First-principles data

Calculations on orthorhombic FeSe (Cmme) (under biaxial strain of +1.5% in the (001) plane, other dimensions fixed) with rVV10 yield a near-Fermi-level density of states (DOS, window half-width ≈ 0.4 eV) of 0.651 states/eV per atom, a largest atomic spin magnetic moment of 2.015 Bohr magnetons, a strain energy of 1.862 meV per atom and a half-trace of the in-plane stress tensor (compression negative) of 1.050 GPa.
Calculations on Al1 Nb1 O4 (Cmmm) ((001) in-plane biaxial strain of +2%) with PBE yield a calculated bandgap of 1.38 eV.
Calculations on Ba2RuTaO6 (P4/mmm) with PBEsol yield a net magnetic moment μ of 0.10 μB/atom.
Calculations on LaGaO3 (Imma) (+0.75% biaxial strain in the (010) plane) with PBE yield a calculated bandgap of 3.46 eV. When unstrained LaGaO3 (orthorhombic perovskite, Pnma) is measured, the band gap is 4.4 eV.
With PW91, we obtain for Ge2STe (Cm) (-2.25% biaxial strain in the (100) plane, other dimensions held) a calculated lowest direct bandgap of 0.571 eV.
With SevenNet-0 (machine-learned potential), we obtain for MgCu2 (Fd-3m) a ΔE<sub>f</sub> of -0.15 eV per atom. In experiments on MgCu2 (Fd-3m), the formation enthalpy is -35 kJ/mol, or -0.12 eV per atom (by solution calorimetry in liquid aluminium).
Calculations on In5 P2 Sb3 (R3m) with PBEsol yield a lattice constant a of 4.428 Å, a c-axis lattice parameter of 54.40 Å, a ρ<sub>calc</sub> of 5.399 g/cm^3, a ⟨d<sub>NN</sub>⟩ of 2.670 Å, a shortest In–neighbor distance in the first coordination shell of 2.541 Å and a longest In bond length in the first coordination shell of 2.832 Å.
Calculations on La2 O6 Pb1 Sn1 (R-3) ((0001) in-plane biaxial strain of +1%) with PBEsol yield a strain energy of 2.438 meV per atom and a half-trace of the in-plane stress tensor (compression negative) of 2.662 GPa.